{"compound": "C₆H₅NSe₃", "space_group": "P2₁/m", "system": "at 1 GPa", "method": "r2SCAN", "calculated direct band gap [eV]": 0.808}
{"compound": "double perovskite Cs₂NaYBr₆", "system": "-0.8% biaxial strain in the (001) plane", "method": "PBEsol", "volume per atom [Å³ per atom]": 35, "observed": "unstrained Cs2NaYBr6 (Fm-3m): volume 36.12 Å³/atom (diffraction)"}
{"compound": "VNi₆Si", "space_group": "P4/mmm", "method": "MACE-MPA-0 (machine-learned potential)", "Hill-averaged shear modulus GH [GPa]": 106.9, "Hill-averaged Young's modulus [GPa]": 275.2, "C11 [GPa]": 330.8, "C12 [GPa]": 160.5, "C13 [GPa]": 165.6, "C33 [GPa]": 300.8}
{"compound": "Ta₃C", "space_group": "Cmcm", "method": "r2SCAN", "volume per atom [Å³ per atom]": 14}